Calculations on BiHfTaO6 in Pna21 with DD-r²SCANH with spin-orbit coupling yield an excess of the least direct gap over the band gap by DD-r2SCANH of 0.12 eV.
With PBE, we obtain for BaU₂Po₆ in Immm a formation energy of -0.6 eV/atom.
With r2SCAN, we obtain for LiCaSb in P63mc a magnetic moment of 0.0 μB/atom.
With r²SCAN+rVV10, we obtain for CsPaS3 in P63/mmc a volume of 31 Å³/atom.
Measurements on LiMnO2 (Pmmn) find an ordered moment of 3.69 μB (for Mn, 11 K, neutron powder diffraction). With HSE06, we obtain for LiMnO2 in Pmmn a largest atomic moment of 3.25 μB, a magnetisation of 0.00 T and a lead of parallel spins over the best other order of -94 meV per magnetic atom.
In experiments on K2LiAlH6 (R-3m), the density is 1.571 g/cm³. Calculations on cubic K₂LiAlH₆ with PBE yield a density of 1.63 g/cm³, an energy above competing phases of 9 meV/atom and a cohesive energy of 2.31 eV/atom.
With r2SCAN, we obtain for AuCu3-type YTl₃ in Pm3̄m a bulk modulus of 54 GPa.
Calculations on GdLuO2Se in Cmce with r2SCAN yield a computed band gap of 2.5 eV.